First-principles data

When ZrAlScSe5 [P-1] is calculated with r2SCAN+rVV10, the calculated band gap is 1.39 eV.

In experiments on MgDy2S4 (monoclinic), the band gap is 2.38 eV (single crystal). When MgDy2S4 [Fd-3m] is calculated with r²SCAN (remark: 4f levels left out), the calculated band gap is 2.21 eV.

We ran r2SCAN+rVV10 on NbCrYO7 [P2_1/c] and found that its calculated band gap is 2.66 eV.

We ran r2SCAN+rVV10 on AgSbTe3 [C2] (remark: without spin-orbit coupling) and found that its calculated band gap is 0.16 eV.

When KCO3 [P2_12_12] is calculated with HSE, the calculated band gap is 6.82 eV.

We ran HSE on NiYBaO4 [C2/m] and found that its calculated band gap is 2.29 eV.

When Pd9Cu3Rb8S16 [P2/m] is calculated with HSE, the calculated band gap is 1.40 eV.

When TiCa2F6 [Pmmn] is calculated with r2SCAN+U, the calculated band gap is 2.62 eV.

We ran r2SCAN+rVV10 on TiAlNS2 [Cm] and found that its calculated band gap is 0.00 eV.

We ran r²SCAN on Lu2CaSrO5 [P2_1/m] and found that its calculated band gap is 3.82 eV.

In experiments on Nb2SrO6 (P21/c), the band gap is 4.18 eV (powder, UV-vis diffuse reflectance absorption edge). When Nb2SrO6 [Amm2] is calculated with r²SCAN, the calculated band gap is 2.44 eV.

We ran HSE on TaAg2XeF11 [C2/c] and found that its calculated band gap is 1.27 eV.